First-principles data

formula	symmetry	system	theory	remark	result	lab value
Al6PAs5	P-4m2	-	PBEsol	without LO-TO splitting	highest-frequency Γ mode without LO–TO splitting 428 cm⁻¹	-
Hf2ZrN	Immm	-	LDA	-	electronic DOS in a window of about ±0.2 eV centered on the Fermi energy 0.717 states/eV per atom; avg. Fermi velocity v_F 3.136 10⁵ m/s	-
AgCu5	P-62m	-	PBEsol	-	c33 263.1 GPa; c44 45.25 GPa; Drude plasma energy ħω_p averaged over directions 8.303 eV; basal-plane Drude plasma energy ħω_p 8.309 eV; intraband plasma energy for polarisation parallel to the c axis 8.293 eV; orientationally averaged ρλ figure of merit 7.299 10⁻¹⁶ Ω m²	-
rhombohedral KGdTe2	R-3m	ε_[0001] = -0.8%, uniaxial	PBEsol	-	a 4.471 Å; unit cell dimension c 24.08 Å; mass per unit volume 5.396 g/cm3; mean distance to the closest neighbouring atom 3.185 Å; minimum first-shell coordination distance d_min of Te 3.091 Å; largest Te–ligand distance in the first coordination shell 3.466 Å	unstrained KGdTe2 (R-3m): a = 4.497 Å (single crystal, single-crystal X-ray diffraction)
tetragonal Sr3Sc2O5Te	P4/mmm	-	r2SCAN	-	volume per atom 17 A^3/atom	-
triclinic YZr4O9	P1	pressurized to 7.5 GPa	PET-OMat-S (machine-learned potential)	-	lowest q = 0 optical phonon frequency ν_opt (minus sign if imaginary) 110.3 cm⁻¹	-
La2LuAlO6	P21/c	on the lattice of La2LuScO6	PBE0	-	computed band gap E_g 6.8 eV	-
monoclinic V5Ni	P2/m	biaxial ε_∥ = +0.5%, (001) plane	r2SCAN	-	lowest q = 0 optical phonon frequency ν_opt (minus sign if imaginary) 142.5 cm⁻¹	-
tetragonal Sr4ZnIn	P4/mmm	-	HSE06	doubtful: it includes the strain energy of another functional's geometry	ΔE_f -0.2 eV atom⁻¹	-
rhombohedral Ge2SeTe	R3m	biaxial ε_∥ = +3%, (0001) plane	LDA	-	computed band gap E_g 0.6 eV	-
r-boron monosulfide	-	-	r2SCAN+D3(BJ)	-	lowest q = 0 optical phonon frequency ν_opt (minus sign if imaginary) 212.3 cm⁻¹; mean phonon thermal conductivity κ_ph at a temperature of 300 K 153.2 W/(m·K); in-plane (⊥ c) lattice thermal conductivity at 300 K 226.5 W/(m·K); c-axis component of the lattice thermal conductivity tensor at 300 K 6.473 W/(m·K); Tr(κ_L)/3 at 300 K with zero isotopic mass variance 170.8 W/(m·K)	-
hexagonal HfZr2MoN4	P-6m2	-	LDA	-	ΔE_f -1.7 eV atom⁻¹	-
orthorhombic Zn5S3Te2	Imm2	-	BEEF-vdW	-	volume per atom 24 A^3/atom	-
tetragonal Cd2HgTe3	P-4m2	-	DD-RSH-CAM	-	computed band gap E_g 1.0 eV	-
tetragonal AgSbF4	P4/mmm	-	r2SCAN	-	lowest q = 0 optical phonon frequency ν_opt (minus sign if imaginary) -202.9 cm⁻¹; ⟨ε_∞⟩ 3.395; zero-frequency electronic refractive index (directional average) 1.843; double refraction (n_e − n_o) -0.077	-
trigonal Al2C	P-3m1	-	HSE06	-	ΔE_f 0.3 eV atom⁻¹	-
Zn5HgS2Te4	P3m1	-	Stillinger-Weber (force field)	-	G_VRH 23.51 GPa; modulus of elasticity (Hill average) 63.91 GPa; c11 112.5 GPa; c12 58.05 GPa; c13 61.21 GPa; c33 95.96 GPa	-
monoclinic In2Ga2PSb3	Cm	-	r2SCAN+D3(BJ)	-	volume per atom 29 A^3/atom	-
rhombohedral SrTiF6 (strontium hexafluorotitanate)	R-3m	biaxial ε_∥ = -2.25%, (0001) plane	MACE-MPA-0 (machine-learned potential)	-	strain energy 5.152 meV per atom; avg. in-plane stress (+ = tension) -2.871 GPa	-
monoclinic Li3TaO4 (lithium orthotantalate)	C2/m	biaxial ε_∥ = -3%, (001) plane	r2SCAN	-	mean phonon thermal conductivity κ_ph at a temperature of 300 K 10.34 W/(m·K); Tr(κ_L)/3 at 300 K with zero isotopic mass variance 10.39 W/(m·K)	-
monoclinic Hf2GeSiO8	C2/m	-	AM05	-	electron effective mass 0.42 m₀	-
monoclinic ZnHgSeTe	Cm	-	PBEsol	-	avg. NN distance at the Zn site (4 neighbors) 2.578 Å	-
TiIrPtAu	Pmmm	-	LAK	-	electronic DOS in a window of about ±0.2 eV centered on the Fermi energy 0.318 states/eV per atom; avg. Fermi velocity v_F 3.306 10⁵ m/s	-
BaTiAs2	P63/mmc	-	PET-OMat-S (machine-learned potential)	-	G_VRH 31.96 GPa; modulus of elasticity (Hill average) 81.57 GPa; c11 86.72 GPa; c12 39.33 GPa; c13 47.17 GPa; c33 112.6 GPa	-
monoclinic CuAgAl2Br8	C2	-	BLYP	doubtful	hole eff. mass (directional harmonic avg.) 4.043 m₀	-
stannite copper cadmium tin selenide	-	biaxial ε_∥ = -1.2%, (100) plane	HSE06	-	volume per atom 25 A^3/atom	unstrained Cu2CdSnSe4 (I-42m): volume 24.26 Å³/atom (diffraction)
trigonal AsSeCl	P3m1	biaxial ε_∥ = +3%, (0001) plane	revM11	-	computed band gap E_g 5.7 eV	-
monoclinic AlAsO4 (aluminum arsenate)	P2/c	-	r2SCAN+D3(BJ)-ATM	-	electron effective mass 0.38 m₀	-
Pt2Mo-type VNi2	Immm	+1.6% biaxial strain in the (010) plane	r2SCAN	-	electronic DOS in a window of about ±0.2 eV centered on the Fermi energy 0.838 states/eV per atom; avg. Fermi velocity v_F 3.418 10⁵ m/s; strain energy 3.233 meV per atom; avg. in-plane stress (+ = tension) 2.798 GPa	-
orthorhombic W10CuAg	Immm	-	r2SCAN+SOC	-	electronic DOS in a window of about ±0.4 eV centered on the Fermi energy 0.693 states/eV per atom	-
rhombohedral RbInO2	R3m	-	MACE-MPA-0 (machine-learned potential)	-	c44 20.99 GPa; Hill-averaged Poisson ratio 0.304; polycrystalline longitudinal sound velocity 4.709 km/s; v_t (polycrystal) 2.499 km/s; elastic-constant Debye temperature T_D 327.4 K	-
BaCuGa3	I4mm	-	PBEsol	-	bulk modulus K 61 GPa	-